Simulation summary

Ga4AlP5 (Imm2, orthorhombic), (100) facet, 7.8 Å film by GGA-PBE (remark: doubtful: the k-points may have missed a band edge, or a crossing of bands) => electron affinity 4.10 eV
Li2ClBr (P3m1, trigonal), neutral Li vacancy (next to 1 Br and 3 Cl), 36-atom cell by r²SCAN0 (remark: doubtful) => net spin moment of the cell 1 μB
LiYAlSi2 (Imm2), (100) surface, 4.0 Å film by GGA-PBE => density of states within about 0.2 eV of the Fermi level 0.557 states/eV per atom
MgCdTe2 (P3m1, trigonal), neutral Mg vacancy, 36-atom cell, from the pure elements by GGA-PBEsol (remark: doubtful) => formation energy 3.69 eV
rosiaite-type lead metaantimonate, (11-20) facet, 8.1 Å film by GGA-PBE => mean distance to the nearest neighbour 2.022 Å, distance between the film's outermost nuclei 7.742 Å, shortest distance between two atoms 1.898 Å
SiH (P-3m1, trigonal) by r²SCAN+D3(BJ) (remark: doubtful) => lattice constant c 4.942 Å [experimental value: a = 3.83, c = 5.4 Å (diffraction)]
SrCaCrReO6 (F-43m, cubic) by SCAN (remark: doubtful: it includes the strain energy of another functional's geometry) => formation energy -2.60 eV per atom
FeCoB2 (Pmn2_1, orthorhombic), (100) facet, 9.0 Å film by PET-OMat-S (machine-learned potential) => surface energy 2.98 J/m²
GeSi3O8 (Cmmm, orthorhombic) by PBE0@PBE => calculated widest gap near the Fermi level 6.851 eV, calculated gap between filled and empty levels 6.851 eV
Tl3AsSeS2 (Cm, monoclinic) by GGA-PBE => transverse speed of sound in a polycrystal 0.793 km/s, elastic Debye temperature 85.26 K
MoTe4Br (P-1, triclinic), 2D form, 2 layers by r²SCAN+rVV10 => mean electron effective mass 0.39 electron masses
La2SnS5 (Pbam, orthorhombic), (100) facet, 4.0 Å film by GGA-PBE => ionization potential 6.24 eV
sodium bismuth disulfide (R-3m, rhombohedral), (11-20) facet, 8.0 Å film by HSE => ionization potential 5.22 eV
rock-salt PbTe (Fm-3m), (001) surface, 9.7 Å film by HSE => electron affinity 3.54 eV [experimental value: PbTe (Fm-3m): electron affinity 4.6 eV (photoemission)]
CoNiGeSi (P21/m), (001) surface, 5.9 Å film by GGA-PBEsol => mean distance to the nearest neighbour 2.256 Å, distance between the film's outermost nuclei 4.631 Å, shortest distance between two atoms 2.249 Å
SnCuO2 (P4mm, tetragonal), 2D form, 1 layer by r²SCAN (remark: doubtful: the k-mesh, or the interpolation on it, may be too coarse) => work function 5.17 eV
PdPtGe2 (Pmn2_1, orthorhombic) by GGA-PBE (remark: doubtful: it includes the strain energy of another functional's geometry) => formation energy -0.45 eV per atom
FeCoNi (I4mm, tetragonal), (100) facet, 4.9 Å film by revPBE => net magnetic moment 1.71 μB per atom
W4Mo (R-3m), (0001) surface, 13.6 Å film by r²SCAN => work function 4.26 eV
Hf2Ti2C3N (R-3m), Nb substituting for Ti, 1 in 8 by GGA-PBE => substitution energy 0.30 eV
CuCr2S4 (I41/amd) by GGA-PBE => lattice constant a 6.965 Å, lattice constant c 9.843 Å
IrPtGeSi (P2_1/m, monoclinic), (010) facet, 5.4 Å film by DFT-LDA => density of states within about 0.2 eV of the Fermi level 0.485 states/eV per atom
Mo6RhNi (Pm-3, cubic) by vdW-DF-cx => volume 14.7 Å³ per atom
baddeleyite-type TiO2 (P21/c), (001) surface, 4.9 Å film by SevenNet-0 (machine-learned potential) (remark: doubtful: the cells may differ in a second way, such as a distortion that only some of them made, so their differences needn't come from the stated change) => surface energy 0.47 J/m² [experimental value: TiO2 (rutile, P42/mnm): mean surface energy 2.2 J/m² (calorimetry)]